HSE06+D3(BJ) run on rhombohedral Bi2SSe2 (space group R3m, No. 160) finished: computed minimum vertical band gap = 0.927 eV
HSE03 run on Ge2Al2S5 (space group P-3m1), on the lattice of Ge2Ga2S5 (remark: doubtful: the gap is so narrow that the bands may be crossed or inverted) finished: computed minimum vertical band gap = 1.011 eV
HSE06 hybrid DFT run on orthorhombic Cs2MgCdAg2S4 (space group C222, No. 21) finished: computed minimum vertical band gap = 3.276 eV, median of the optical transition energies = 7.055 eV
TASK run on rhombohedral AgNbO3 (space group R-3, No. 148) finished: computed minimum vertical band gap = 3.302 eV; vs measured: AgNbO3 (Pbcm): optical gap = 2.8 eV (roughly, at an unstated temperature, by optical absorption, on a polycrystal)
r2SCANh run on rhombohedral NaLi3Au4Br8 (space group R-3m, No. 166), +1.2% (0001) biaxial strain finished: computed minimum vertical band gap = 3.934 eV
PBEsol+D3 run on ZnO (space group F-43m), +3.38% shear strain between [110] and [001] finished: computed minimum vertical band gap = 0.775 eV; vs measured: unstrained ZnO (zinc blende, F-43m): band gap = 3.27 eV
HSE06+D3(BJ) run on triclinic C14H10N4O4 (space group P-1, No. 2), uniaxial strain ∥ [100]: -2.4%, transverse dimensions constant finished: computed minimum vertical band gap = 4.215 eV
HSE06+D3(BJ) run on triclinic C20H17N3O3 (space group P1, No. 1), at 1 GPa (remark: doubtful: the cell isn't fully relaxed) finished: computed minimum vertical band gap = 4.243 eV